First-principles data

r2SCAN+rVV10 run on tetragonal Al₃Ru₂ in I4/mmm, (110)-oriented surface, 4.3 Å thick film (remark: doubtful: it includes the strain energy of another functional's geometry) finished: E_surf = 2.53 J m-2
PET-OMat-S (machine-learned potential) run on trigonal Ba₆NiPt in P3̄1c finished: stiffness matrix element C44 = 7.14 GPa, isotropic Poisson ratio (VRH) = 0.265, polycrystalline longitudinal elastic wave velocity v_l = 2.216 km s⁻¹, v_t (polycrystal) = 1.254 km s⁻¹, elastic Debye temperature θ_D = 113.4 K
HSE06 run on orthorhombic I₄RbTl₃ in Cmmm, neutral Tl_Rb center, 32-atom host supercell, chemical potentials taken from the elemental phases (remark: doubtful: it includes the strain energy of another functional's geometry) finished: defect formation enthalpy ΔH_f = 1.68 eV
r²SCAN run on monoclinic O₄VZr in P2/c, neutral Vac_V center, 24-atom host supercell, chemical potentials taken from the elemental phases finished: defect formation enthalpy ΔH_f = 9.32 eV
rVV10 run on orthorhombic I₂Pb in Cmc2₁ finished: mean atomic volume = 42.8 Å^3/atom; vs experiment: I2Pb (R-3m): volume 41.84 Å³/atom (diffraction)
r²SCAN run on rhombohedral BaBi₂NiO₁₂SrTe₂ in R3 finished: mean atomic volume = 13.2 Å^3/atom
r2SCAN+SOC run on W2MoGe2Si4 in I4mm, neutral W-on-Ge antisite (next to 4 Mo, 5 Si and 1 W), 36-atom cell, from the pure elements (remark: doubtful: it includes the strain energy of another functional's geometry) finished: defect formation enthalpy ΔH_f = 2.91 eV
PBEsol+D3 run on triclinic HInS in P1̄, neutral Liᵢ center, 24-atom supercell finished: calculated widest DOS gap near the Fermi level E_F = 1.226 eV, calculated E_LUMO − E_HOMO = 0.000 eV
AM05 run on hexagonal N₇Nb₄TaV₂ in P6̄m2 finished: heat of formation = -1.22 eV per atom
GGA-PBEsol run on cubic CoTi in Pm3̄m, vanadium-on-titanium substitution, sublattice concentration 1/16 finished: length of lattice vector a = 2.936 angstrom, average distance from the impurity site to the 8 nearest atoms = 2.558 angstrom, relative change in volume per atom = -0.470 %
PET-OMat-S (machine-learned potential) run on hexagonal AlC₂Ti₃ in P6₃/mmc, Pb_Ti center (6-fold site), sublattice concentration 1/24 finished: substitution energy = 8.64 eV
vdW-DF3-opt1 run on Sc4Rh2Ga in R-3m finished: mean density of states in a window of roughly ±0.2 eV centred on E_F = 0.612 states/eV per atom